{"compound": "CsCrF₃", "space_group": "I4/mcm", "method": "HSE06", "calculated minimum direct energy gap [eV]": 4.31}
{"compound": "GaBN₂", "space_group": "Pna2₁", "method": "PBE", "magnetic moment [μB per atom]": 0.0}
{"compound": "BaBeSi₂Te₆", "space_group": "C2", "method": "HSEsol", "atomic volume [Å³ per atom]": 34}
{"compound": "CdSiP₂", "space_group": "I4̄2d", "experiment": "smallest direct gap = 2.65 eV (298 K)", "method": "HSE06", "calculated minimum direct energy gap [eV]": 1.98}
{"compound": "Ac₂Al₂VO₇Br", "space_group": "P4bm", "method": "r2SCAN+U", "largest local moment [Bohr magnetons]": 1.47, "magnetization [T]": 0.00, "energy change from FM to the most stable non-FM ordering [meV per magnetic atom]": -3}
{"compound": "CaEu₂H₆", "space_group": "I4/mmm", "method": "r2SCAN+rVV10", "calculated density [g/cm³]": 4.61, "formation energy with respect to competing phases [meV/atom]": 41, "E_coh per atom [eV/atom]": 3.00, "electronic density of states at the Fermi level N(EF) [per eV per atom]": 0.46}
{"compound": "Os₃Ga₂Ge₃", "space_group": "P1̄", "method": "r2SCAN", "atomic volume [Å³ per atom]": 15}
{"compound": "Co₂V₂O₇", "space_group": "C2/m", "method": "r2SCAN+U", "calculated density [g/cm³]": 4.37, "formation energy with respect to competing phases [meV/atom]": 182}
{"compound": "MgZnS₂", "space_group": "I4̄2d", "method": "HSE06", "calculated minimum direct energy gap [eV]": 3.88, "calculated density [g/cm³]": 2.99, "formation energy with respect to competing phases [meV/atom]": 19}
{"compound": "YbAuAs", "space_group": "P6₃/mmc", "method": "r2SCAN", "formation enthalpy [eV/atom]": -1.0}
{"compound": "Rb₃BF₆", "space_group": "Fm3̄m", "method": "PBE", "formation enthalpy [eV/atom]": -2.5}
{"compound": "GdRuSi₂", "space_group": "P2₁/m", "method": "r2SCAN", "magnetic moment [μB per atom]": 0.0}
{"compound": "FeTlAs", "space_group": "Cmme", "method": "r2SCAN+rVV10", "calculated density [g/cm³]": 8.47, "E_coh per atom [eV/atom]": 3.51, "electronic density of states at the Fermi level N(EF) [per eV per atom]": 0.08}
{"compound": "KNaPdTe₂", "space_group": "Pmmn", "method": "r2SCAN", "calculated density [g/cm³]": 4.69, "formation energy with respect to competing phases [meV/atom]": 28, "E_coh per atom [eV/atom]": 2.98}
{"compound": "Y6CoBi2", "space_group": "P21/c", "method": "r2SCAN", "largest local moment [Bohr magnetons]": 0.54, "magnetization [T]": 0.00, "magnitude of the spin polarisation of the Fermi-level density of states [%]": 0.0, "energy change from FM to the most stable non-FM ordering [meV per magnetic atom]": -34}
{"compound": "LiBiFe2O6", "space_group": "Fdd2", "method": "the learned potential PET-OMATPES, at its own relaxed structure and not DFT's", "volume V after geometry optimisation with a machine-learned force field [Å³ per atom]": 11.56, "MLFF-predicted E_form after MLFF relaxation [eV/atom]": -1.445, "ML-potential decomposition energy (negative if stable, all structures relaxed with the same potential) [meV/atom]": 32}
{"compound": "Li5AsSe4", "space_group": "P21/m", "method": "r2SCAN", "calculated band-gap energy [eV]": 0.6}
{"compound": "LiLu₃Au₂In₃", "space_group": "P6̄2m", "method": "r2SCAN", "formation enthalpy [eV/atom]": -0.7}
{"compound": "cubic SrRuO3", "space_group": "Pm-3m", "experiment": "SrRuO3 (Pnma): net moment = 0.324 μB/atom (roughly, extrapolated to 0 K, by SQUID magnetometry, on a single crystal)", "method": "r2SCAN", "magnetic moment [μB per atom]": 0.4}
{"compound": "CrAlSi", "space_group": "P3₂12", "method": "r2SCAN", "formation enthalpy [eV/atom]": -0.2}
{"compound": "Bi₂Sn₂Se₂S₃", "space_group": "P3̄m1", "method": "r2SCAN+rVV10", "calculated density [g/cm³]": 6.37, "formation energy with respect to competing phases [meV/atom]": 40, "E_coh per atom [eV/atom]": 3.40}
{"compound": "CsNaSn₂Se₅", "space_group": "Cc", "method": "HSE06", "calculated minimum direct energy gap [eV]": 1.82}
{"compound": "Cu₈(AsPO₇)(P₂O₇)₃", "space_group": "P1", "method": "r2SCAN", "calculated density [g/cm³]": 4.14, "formation energy with respect to competing phases [meV/atom]": 2, "E_coh per atom [eV/atom]": 4.84}
{"compound": "HoScO3", "space_group": "Cmcm", "method": "optB86b-vdW", "remark": "4f moments left out", "magnetic moment [μB per atom]": 0.0}